Calculated properties

Q: What does HISS give for the V_Sc[0] defect in Al3IrRu2Sc3 [P-62m, no. 189] (27 atoms/cell)?
A: The near-Fermi-level density of states (DOS, window half-width ≈ 0.4 eV) is 0.448 states/eV per atom.

Q: What does DFT-PBEsol give for the Cu_Ag[0] defect (site 3 of 3) in Ag6Cu [I4/mmm, no. 139] (35 atoms/cell)?
A: The near-Fermi-level density of states (DOS, window half-width ≈ 0.4 eV) is 0.269 states/eV per atom.

Task: estimate the DFT-PBEsol result for a neutral Zn vacancy (14-fold site) in YCo2Zn10 [C2/m] (26-atom cell) (remark: doubtful: it relaxed to a cell whose proportions differ from the given one's by over 8%).
Answer: near-Fermi-level density of states (DOS, window half-width ≈ 0.4 eV) 0.532 states/eV per atom, spin polarization near the Fermi level -22.09 %, total magnetic moment per cell 4.106 μ_B and largest on-site spin moment 1.137 μ_B

Q: What does SCAN+rVV10 give for CrFeNi6 [P4/mmm, no. 123]?
A: The near-Fermi-level density of states (DOS, window half-width ≈ 0.4 eV) is 0.838 states/eV per atom, the spin polarization near the Fermi level is 13.37 % and the largest on-site spin moment is 3.173 μ_B.

Task: estimate the HISS result for the Ru_Co defect in CoLa [P63/mmc, no. 194] (substitution level 1/16).
Answer: near-Fermi-level density of states (DOS, window half-width ≈ 0.4 eV) 0.456 states/eV per atom, spin polarization near the Fermi level 1.58 %, total magnetic moment per cell 7.805 μ_B and largest on-site spin moment 1.645 μ_B

Task: estimate the DFT-PBEsol result for the V_Zn[0] defect (site 1 of 2) in CaPt2Zn [C2/m, no. 12] (36 atoms/cell) (remark: doubtful: it relaxed to a cell whose proportions differ from the given one's by over 8%).
Answer: near-Fermi-level density of states (DOS, window half-width ≈ 0.4 eV) 0.400 states/eV per atom

Task: estimate the LDA+SOC result for La2FeGaC [P4/mmm].
Answer: near-Fermi-level density of states (DOS, window half-width ≈ 0.4 eV) 0.848 states/eV per atom, largest on-site spin moment 0.078 μ_B and maximum absolute local orbital moment 0.010 μ_B

Q: What does optB88-vdW give for Ni4Ru [I4/m, no. 87]?
A: The near-Fermi-level density of states (DOS, window half-width ≈ 0.4 eV) is 1.611 states/eV per atom.

Task: estimate the BLYP result for the V_La[0] defect (next to 1 S, 2 Se and 3 Te) in ordered LaTe0.5Se0.25S0.25 [P2/m, no. 10] (32 atoms/cell).
Answer: near-Fermi-level density of states (DOS, window half-width ≈ 0.4 eV) 0.538 states/eV per atom

Q: What does DFT-PBEsol give for Al substituting for Ge in Ti2Co3Ge [P63/mmc] (1 in 6)?
A: The near-Fermi-level density of states (DOS, window half-width ≈ 0.4 eV) is 1.167 states/eV per atom.

Q: What does v2-sregTM give for a neutral Ru vacancy (8-fold site) in Ru3CoAl4 [P4/mmm] (32-atom cell)?
A: The near-Fermi-level density of states (DOS, window half-width ≈ 0.4 eV) is 0.637 states/eV per atom.

Q: What does optB88-vdW give for LaPd4Ga [Cmmm]?
A: The near-Fermi-level density of states (DOS, window half-width ≈ 0.4 eV) is 0.351 states/eV per atom.

Task: estimate the DFT-PBEsol result for the V_Mn[0] defect in Al8Mn4Y [I4/mmm, no. 139] (26 atoms/cell).
Answer: near-Fermi-level density of states (DOS, window half-width ≈ 0.4 eV) 0.719 states/eV per atom

Task: estimate the DFT-PBEsol result for the V_C[0] defect in CGe4Sn3 [P3m1, no. 156] (32 atoms/cell).
Answer: near-Fermi-level density of states (DOS, window half-width ≈ 0.4 eV) 0.271 states/eV per atom

Task: estimate the DFT-PBEsol result for the F_i[0] defect in Bi3Cs4Tl [Pmm2, no. 25] (32 atoms/cell).
Answer: near-Fermi-level density of states (DOS, window half-width ≈ 0.4 eV) 0.432 states/eV per atom

Q: What does DFT-PBEsol give for Fe3Si [Fm-3m]?
A: The near-Fermi-level density of states (DOS, window half-width ≈ 0.4 eV) is 0.930 states/eV per atom, the spin polarization near the Fermi level is 20.68 % and the largest on-site spin moment is 2.482 μ_B.
As measured, it has an ordered moment of 1.35 μB (DO3 ordered, for Fe, polarized neutron diffraction).

Task: estimate the DFT-HSE06 result for AsCu3Te4 [I-42m, no. 121].
Answer: near-Fermi-level density of states (DOS, window half-width ≈ 0.4 eV) 0.212 states/eV per atom

Q: What does GAM give for the V_Mg[0] defect in Mg3Rh2Y3Zn [P31m, no. 157] (27 atoms/cell)?
A: The near-Fermi-level density of states (DOS, window half-width ≈ 0.4 eV) is 0.697 states/eV per atom.

Q: What does vdW-DF3-opt2 give for Cu2ZnZr2 [P4/mbm, no. 127]?
A: The near-Fermi-level density of states (DOS, window half-width ≈ 0.4 eV) is 0.935 states/eV per atom.

Task: estimate the DFT-HSE06 result for the O_i[0] defect in Rh7Ta [Fm-3m, no. 225] (32 atoms/cell).
Answer: near-Fermi-level density of states (DOS, window half-width ≈ 0.4 eV) 0.700 states/eV per atom

Q: What does DFT-HSE06 give for the Vac_Te[0] defect (site 2 of 3) in ordered WVS2.5Te1.5 [P3m1, no. 156] (36 atoms/cell)?
A: The near-Fermi-level density of states (DOS, window half-width ≈ 0.4 eV) is 0.157 states/eV per atom, the spin polarization near the Fermi level is 24.53 %, the total magnetic moment per cell is 6.071 μ_B and the largest on-site spin moment is 1.288 μ_B.

Task: estimate the DFT-HSE06 result for PtV11 [Immm, no. 71].
Answer: near-Fermi-level density of states (DOS, window half-width ≈ 0.4 eV) 0.829 states/eV per atom

Task: estimate the DFT (LDA) result for the In_i[0] defect in Ag6InSb [P4/mmm, no. 123] (32 atoms/cell).
Answer: near-Fermi-level density of states (DOS, window half-width ≈ 0.4 eV) 0.280 states/eV per atom

Task: estimate the DFT-PBEsol result for FeNb5 [P4/mmm, no. 123].
Answer: near-Fermi-level density of states (DOS, window half-width ≈ 0.4 eV) 0.987 states/eV per atom, spin polarization near the Fermi level 6.37 % and largest on-site spin moment 0.960 μ_B